[PBEsol on HSE06 bands+SOC] cubic antiperovskite Mg3NSb, (001) plane strained biaxially by -1.6%: electron mobility at 300 K (mean over directions) = 425.6 cm²/(V s), electron mobility at 300 K (in the strained plane, on average) = 414.0 cm²/(V s), electron mobility at 300 K (normal to the strained plane) = 448.7 cm²/(V s), hole mobility at 300 K (mean over directions) = 262.0 cm²/(V s), hole mobility at 300 K (in the strained plane, on average) = 319.9 cm²/(V s), hole mobility at 300 K (normal to the strained plane) = 146.2 cm²/(V s)
[PBEsol on HSE06 bands+SOC] TaNO [I41md], -1.5% biaxial strain in the (001) plane: electron mobility at 300 K (mean over directions) = 155.6 cm²/(V s), electron mobility at 300 K (in the strained plane, on average) = 210.2 cm²/(V s), electron mobility at 300 K (normal to the strained plane) = 46.43 cm²/(V s), hole mobility at 300 K (mean over directions) = 85.43 cm²/(V s), hole mobility at 300 K (in the strained plane, on average) = 101.9 cm²/(V s), hole mobility at 300 K (normal to the strained plane) = 52.45 cm²/(V s)
[PBEsol on HSE06 bands+SOC] AlN [F-43m], -1.5% uniaxial strain along [111]: electron mobility at 300 K (mean over directions) = 612.2 cm²/(V s), electron mobility at 300 K (along the stress) = 567.2 cm²/(V s), electron mobility at 300 K (across the stress, on average) = 634.7 cm²/(V s), hole mobility at 300 K (mean over directions) = 47.13 cm²/(V s), hole mobility at 300 K (along the stress) = 110.9 cm²/(V s), hole mobility at 300 K (across the stress, on average) = 15.23 cm²/(V s); vs expt.: unstrained AlN (P63mc): electron mobility = 426 cm²/(V s); unstrained AlN (wurtzite, P63mc): hole mobility = 14 cm²/(V s) (300 K, intrinsic)
[PBEsol on HSE06 bands+SOC] MoSTe [R3m], +2% biaxial strain in the (0001) plane (remark: doubtful): electron mobility at 300 K (mean over directions) = 77.01 cm²/(V s), electron mobility at 300 K (in the strained plane, on average) = 115.3 cm²/(V s), electron mobility at 300 K (normal to the strained plane) = 0.494 cm²/(V s), hole mobility at 300 K (normal to the strained plane) = 44.01 cm²/(V s)
[PBEsol on HSE06 bands+SOC] LiZnP [F-43m, No. 216]: electron mobility at 300 K (mean over directions) = 237.9 cm²/(V s), electron mobility at 300 K (in the strained plane, on average) = 237.9 cm²/(V s), electron mobility at 300 K (normal to the strained plane) = 237.9 cm²/(V s), hole mobility at 300 K (mean over directions) = 138.6 cm²/(V s), hole mobility at 300 K (in the strained plane, on average) = 138.6 cm²/(V s), hole mobility at 300 K (normal to the strained plane) = 138.6 cm²/(V s); vs expt.: electron mobility = 5.7 cm²/(V s), hole mobility = 25 cm²/(V s)
[PBEsol on HSE06 bands+SOC] InAlSb2 [R3m, No. 160], (0001) plane strained biaxially by +0.75%: electron mobility at 300 K (mean over directions) = 7813 cm²/(V s), electron mobility at 300 K (in the strained plane, on average) = 8262 cm²/(V s), electron mobility at 300 K (normal to the strained plane) = 6914 cm²/(V s), hole mobility at 300 K (mean over directions) = 547.8 cm²/(V s), hole mobility at 300 K (in the strained plane, on average) = 690.3 cm²/(V s), hole mobility at 300 K (normal to the strained plane) = 262.9 cm²/(V s); vs expt.: In0.5Al0.5Sb (alloy, F-43m): hole mobility = 80 cm²/(V s) (298 K, p-type)
[PBEsol on HSE06 bands+SOC] gamma-InSe [R3m, No. 160]: electron mobility at 300 K (mean over directions) = 1034 cm²/(V s), electron mobility at 300 K (in the basal plane) = 865.4 cm²/(V s), electron mobility at 300 K (along c) = 1371 cm²/(V s), hole mobility at 300 K (mean over directions) = 126.1 cm²/(V s), hole mobility at 300 K (in the basal plane) = 40.73 cm²/(V s), hole mobility at 300 K (along c) = 296.8 cm²/(V s); vs expt.: electron mobility = 1390 cm²/(V s) (3.2e+14 carriers per cm³, in the basal plane, 295 K, Hall mobility, Hall effect); InSe (phase not stated): hole mobility = 5 cm²/(V s)
[PBEsol on HSE06 bands+SOC] LiHfNO [P-6m2]: electron mobility at 300 K (mean over directions) = 90.93 cm²/(V s), electron mobility at 300 K (in the basal plane) = 130.6 cm²/(V s), electron mobility at 300 K (along c) = 11.61 cm²/(V s)
[PBEsol on HSE06 bands+SOC] Sc2Se3 [P-3m1]: electron mobility at 300 K (mean over directions) = 49.59 cm²/(V s), electron mobility at 300 K (in the basal plane) = 51.66 cm²/(V s), electron mobility at 300 K (along c) = 45.43 cm²/(V s), hole mobility at 300 K (mean over directions) = 31.41 cm²/(V s), hole mobility at 300 K (in the basal plane) = 16.52 cm²/(V s), hole mobility at 300 K (along c) = 61.18 cm²/(V s)
[PBEsol on HSE06 bands+SOC] Al2CO [P-4m2, No. 115]: electron mobility at 300 K (mean over directions) = 519.3 cm²/(V s), electron mobility at 300 K (in the basal plane) = 317.2 cm²/(V s), electron mobility at 300 K (along c) = 923.4 cm²/(V s), hole mobility at 300 K (mean over directions) = 61.94 cm²/(V s), hole mobility at 300 K (in the basal plane) = 87.30 cm²/(V s), hole mobility at 300 K (along c) = 11.22 cm²/(V s)
[PBEsol on HSE06 bands+SOC] GeSi3 [P-4m2], +1.6% uniaxial strain along [100] (remark: doubtful): electron mobility at 300 K (mean over directions) = 939.6 cm²/(V s), electron mobility at 300 K (along the stress) = 1699 cm²/(V s), electron mobility at 300 K (across the stress, on average) = 559.9 cm²/(V s), hole mobility at 300 K (mean over directions) = 1878 cm²/(V s), hole mobility at 300 K (along the stress) = 1036 cm²/(V s), hole mobility at 300 K (across the stress, on average) = 2299 cm²/(V s)
[PBEsol on HSE06 bands+SOC] GaAl2P3 [P3m1, No. 156], at a pressure of 8 GPa: electron mobility at 300 K (mean over directions) = 567.0 cm²/(V s), electron mobility at 300 K (in the basal plane) = 565.8 cm²/(V s), electron mobility at 300 K (along c) = 569.3 cm²/(V s), hole mobility at 300 K (mean over directions) = 156.4 cm²/(V s), hole mobility at 300 K (in the basal plane) = 185.0 cm²/(V s), hole mobility at 300 K (along c) = 99.32 cm²/(V s)
[PBEsol on HSE06 bands+SOC] delafossite AgInO2: electron mobility at 300 K (mean over directions) = 302.2 cm²/(V s), electron mobility at 300 K (in the basal plane) = 268.3 cm²/(V s), electron mobility at 300 K (along c) = 370.1 cm²/(V s), electron mobility at 300 K (along the stress) = 268.3 cm²/(V s), electron mobility at 300 K (across the stress, on average) = 319.2 cm²/(V s), hole mobility at 300 K (mean over directions) = 15.97 cm²/(V s); vs expt.: AgInO2 (delafossite, R-3m): electron mobility = 1.4 cm²/(V s) (film, 3.3e+20 carriers per cm³, 298 K, Hall mobility, n-type, Sn doped), electron mobility = 1.4 cm²/(V s) (film, 3.3e+20 carriers per cm³, 298 K, Hall mobility, Sn-doped, degenerate n-type)
[PBEsol on HSE06 bands+SOC] KAu [Fm-3m, No. 225]: electron mobility at 300 K (mean over directions) = 65.06 cm²/(V s)
[PBEsol on HSE06 bands+SOC] BeZnS2 [R3m, No. 160], (0001) plane strained biaxially by +0.8%: electron mobility at 300 K (mean over directions) = 152.1 cm²/(V s), electron mobility at 300 K (in the strained plane, on average) = 144.6 cm²/(V s), electron mobility at 300 K (normal to the strained plane) = 167.2 cm²/(V s), hole mobility at 300 K (mean over directions) = 61.12 cm²/(V s), hole mobility at 300 K (in the strained plane, on average) = 76.31 cm²/(V s), hole mobility at 300 K (normal to the strained plane) = 30.76 cm²/(V s)
[PBEsol on HSE06 bands+SOC] Sr2Sn [Fm-3m, No. 225], at a pressure of 8 GPa: electron mobility at 300 K (mean over directions) = 81.32 cm²/(V s), hole mobility at 300 K (mean over directions) = 50.35 cm²/(V s)
[PBEsol on HSE06 bands+SOC] CdZnSSe [R3m], -1.5% uniaxial strain along [0001]: electron mobility at 300 K (mean over directions) = 475.4 cm²/(V s), electron mobility at 300 K (along the stress) = 491.9 cm²/(V s), electron mobility at 300 K (across the stress, on average) = 467.1 cm²/(V s), hole mobility at 300 K (mean over directions) = 62.72 cm²/(V s), hole mobility at 300 K (along the stress) = 19.38 cm²/(V s), hole mobility at 300 K (across the stress, on average) = 84.40 cm²/(V s)
[PBEsol on HSE06 bands+SOC] zinc-blende SiGe, [001], [110] shear strain component = +3%: electron mobility at 300 K (mean over directions) = 532.9 cm²/(V s), hole mobility at 300 K (mean over directions) = 3411 cm²/(V s)
[PBEsol on HSE06 bands+SOC] Al3As2Sb [I-4m2, No. 119], (001) plane strained biaxially by -4.5% (remark: doubtful): electron mobility at 300 K (mean over directions) = 540.4 cm²/(V s), electron mobility at 300 K (in the strained plane, on average) = 470.1 cm²/(V s), electron mobility at 300 K (normal to the strained plane) = 681.1 cm²/(V s), hole mobility at 300 K (mean over directions) = 852.8 cm²/(V s), hole mobility at 300 K (in the strained plane, on average) = 1035 cm²/(V s), hole mobility at 300 K (normal to the strained plane) = 488.9 cm²/(V s)
[PBEsol on HSE06 bands+SOC] Y2ScInN4 [Cmmm], -3% uniaxial strain along [010] (remark: doubtful): electron mobility at 300 K (mean over directions) = 205.2 cm²/(V s), electron mobility at 300 K (along the stress) = 88.78 cm²/(V s), electron mobility at 300 K (across the stress, on average) = 263.4 cm²/(V s), hole mobility at 300 K (mean over directions) = 58.57 cm²/(V s), hole mobility at 300 K (along the stress) = 115.8 cm²/(V s), hole mobility at 300 K (across the stress, on average) = 29.96 cm²/(V s)
[PBEsol on HSE06 bands+SOC] Ba2AuP [R-3m]: electron mobility at 300 K (mean over directions) = 134.1 cm²/(V s), electron mobility at 300 K (in the basal plane) = 127.9 cm²/(V s), electron mobility at 300 K (along c) = 146.5 cm²/(V s)
[PBEsol on HSE06 bands+SOC] P [Amm2, No. 38], (001) plane strained biaxially by +1%: electron mobility at 300 K (mean over directions) = 155.1 cm²/(V s), electron mobility at 300 K (in the strained plane, on average) = 159.5 cm²/(V s), electron mobility at 300 K (normal to the strained plane) = 146.2 cm²/(V s), hole mobility at 300 K (mean over directions) = 60.81 cm²/(V s), hole mobility at 300 K (in the strained plane, on average) = 62.55 cm²/(V s), hole mobility at 300 K (normal to the strained plane) = 57.34 cm²/(V s); vs expt.: unstrained P (Cmce): electron mobility = 220 cm²/(V s) (polycrystal, 295 K, Hall mobility, Hall effect); unstrained P (black, Cmce): hole mobility = 400 cm²/(V s) (polycrystal, 300 K, Hall mobility)
[PBEsol on HSE06 bands+SOC] GaAlN2 [R-3m, No. 166]: electron mobility at 300 K (mean over directions) = 559.9 cm²/(V s), electron mobility at 300 K (in the basal plane) = 533.9 cm²/(V s), electron mobility at 300 K (along c) = 611.9 cm²/(V s), hole mobility at 300 K (mean over directions) = 43.54 cm²/(V s), hole mobility at 300 K (in the basal plane) = 41.95 cm²/(V s), hole mobility at 300 K (along c) = 46.73 cm²/(V s); vs expt.: Al0.5Ga0.5N (alloy, P63mc): electron mobility = 74 cm²/(V s) (film, 4.4e+18 carriers per cm³, n-type, Si-In co-doped), electron mobility = 33.6 cm²/(V s) (film, doped, 1.4e+18 carriers per cm³, 295 K, Hall mobility, van der Pauw Hall effect); Al0.5Ga0.5N (alloy, wurtzite, P63mc): hole mobility = 2.7 cm²/(V s) (film, 2.2e+17 carriers per cm³, p-type, Mg-doped, on AlN/sapphire template)
[PBEsol on HSE06 bands+SOC] zinc-blende MgSe [F-43m, No. 216]: electron mobility at 300 K (mean over directions) = 313.1 cm²/(V s), electron mobility at 300 K (in the strained plane, on average) = 313.1 cm²/(V s), electron mobility at 300 K (normal to the strained plane) = 313.1 cm²/(V s), hole mobility at 300 K (mean over directions) = 15.25 cm²/(V s), hole mobility at 300 K (in the strained plane, on average) = 15.25 cm²/(V s), hole mobility at 300 K (normal to the strained plane) = 15.25 cm²/(V s)